Calculated properties

According to DD-r²SCANH with spin-orbit coupling, KGe2N3 [Pbcn] has a calculated band gap of 4.01 eV. According to r2SCAN, Y3Au3Sb4 [I-43d] has a net moment of 0.00 μB/atom. At the r²SCAN+U level, manganese(III) oxide [Cc] shows a largest atomic moment of 3.46 μB, a magnetisation of 1.80 T and a lead of parallel spins over the best other order of 9.5 meV per magnetic atom. Experimentally, Mn2O3 (Pbca) has an ordered moment of 4.2 μB (for Mn, 2 K, neutron powder diffraction). According to PBE, SrFe2Si2 [I4/mmm] has an energy of formation of -0.37 eV/atom.